antiperovskite Sc₃InB (space group Pm-3m), at 3 GPa / LDA / volume: 19 Å³/atom; vs measured: Sc3InB (Pm-3m) at ambient pressure: volume 18.96 Å³/atom (diffraction)
Nb₄C₃N (space group Pm-3m) / LDA / volume: 11 Å³/atom
VZrCN (space group P3m1) / r²SCAN / calculated band gap: 0.0 eV
Tl₃NbS₂Se₂ (space group Fmm2) / PET-MAD-S 1.6 (machine-learned potential) / bulk modulus: 23 GPa